DFT results

Co3CuS8 (No. 148), Ni_Co defect, 1 out of 6 by r2SCAN meta-GGA => electronic density of states near the Fermi level (within about 0.4 eV) 0.347 states/eV per atom, spin polarization around the Fermi energy 62.45 %, maximum local spin moment 1.044 μ_B
BaPbUCoO6 (F-43m) by HSE06 hybrid DFT (remark: doubtful) => computed band gap E_g 0.00 eV
(101) Fe6Co2N surface (No. 139), thickness t = 8.2 Å by HSE06 hybrid DFT (remark: doubtful: it includes the strain energy of another functional's geometry) => surface energy σ 2.10 J/m^2
(010) In2AlNP2 surface (No. 44), thickness t = 7.9 Å by r2SCAN meta-GGA => average nearest-neighbor distance ⟨d_NN⟩ 2.244 angstrom, film thickness (nucleus to nucleus) 6.699 angstrom, min. internuclear distance 1.940 angstrom
TlAlPo2 (No. 140) by r2SCAN meta-GGA => elastic stiffness c44 15.77 GPa, Poisson's ratio ν_H in the Hill approximation 0.269, longitudinal wave speed c_L in a polycrystal 2.302 km s⁻¹, isotropic aggregate V_S 1.293 km s⁻¹, Debye temperature (elastic) 132.3 K
CaMnFeSi2 (I-4m2), (100) surface, 3.8 Å film by BLYP (remark: doubtful) => electronic density of states near the Fermi level (within about 0.2 eV) 0.536 states/eV per atom, spin polarization around the Fermi energy 18.98 %
(10-10) Sr2Au3Ga6 surface (No. 189), thickness t = 13.6 Å by MACE-MPA-0 (machine-learned potential) => surface energy σ 0.70 J/m^2
Rh2S3 (No. 60) by HSE06 hybrid DFT => computed minimum direct band gap 1.173 eV; vs experiment: band gap = 0.8 eV (300 K, thermal activation)